At the PET-OMat-S (machine-learned potential) level, Zn3MoN4 in Pmn21 shows a volume of 12.5 Å3/atom. Measurements on it find a volume of 12.33 Å³/atom (295 K, diffraction). At the DFT-PBEsol level, SnGeSe₄ in C2, #5 shows a lowest q = 0 optical phonon frequency ν_opt (minus sign if imaginary) of 39.85 cm⁻¹. At the DFT-PBEsol level, LaAuSe2 in C2/m (-3% biaxial strain in the (001) plane, other dimensions held) shows a total energy per atom referenced to zero strain of 17.00 meV per atom and an average of the two in-plane principal stresses (tension taken as positive) of -3.361 GPa. According to DFT-PBEsol, Ba₂HfPtO₆ in Fm-3m, #225 has a theoretical Eg of 1.71 eV. According to DFT-PBEsol, HfNiAg in I4mm, #107 has an electronic DOS in a window of about ±0.2 eV centered on the Fermi energy of 0.373 states/eV per atom, an average band velocity magnitude at EF of 5.014 10⁵ m/s, a G_Hill of 58.36 GPa, a Hill Young's modulus EH of 155.2 GPa, an elastic stiffness coefficient c11 of 199.9 GPa and an elastic stiffness coefficient c12 of 145.7 GPa. According to DFT-r2SCAN, B5N2P2As in I-4m2 (at 5 GPa) has a lowest q = 0 optical phonon frequency ν_opt (minus sign if imaginary) of 174.9 cm⁻¹. At the PET-MAD-S 1.6 (machine-learned potential) level, Zn₅S₃SeTe in Imm2, #44 shows a G_Hill of 31.46 GPa, a Hill Young's modulus EH of 81.36 GPa, a Poisson's ratio (Hill) of 0.293, an isotropic aggregate VP of 4.741 km/s, a S-wave velocity of the polycrystalline material of 2.565 km/s and a ΘD (elastic) of 304.8 K. According to DFT-r2SCAN, Zr2CN in Pmma has an E_f of -1.38 eV per atom. At the DFT-r2SCAN level, Ag₂TiSe₃ in Imm2, #44 shows a unit-cell edge length a of 4.181 Å, a lattice constant b of 12.27 Å, a lattice constant c of 6.074 Å, a ρ_calc of 5.336 g/cm^3 and an average nearest-neighbor distance of 2.465 Å. According to DFT-PBEsol, Li2SrCaAs2 in P-3m1 has an E_f of -1.05 eV per atom. According to DFT-r2SCAN, Ba3HfSnPbO9 in P3m1 has a lowest q = 0 optical phonon frequency ν_opt (minus sign if imaginary) of 88.22 cm⁻¹, a mean high-frequency relative permittivity of 4.622, a direction-averaged n(0) of 2.150 and an optical birefringence (extraordinary minus ordinary) of -0.007. According to DFT-HSE06, actinium oxide in P-3m1, #164 (pressurized to 4 GPa) (remark: without LO-TO splitting) has an ω_max(Γ) of 438 cm⁻¹.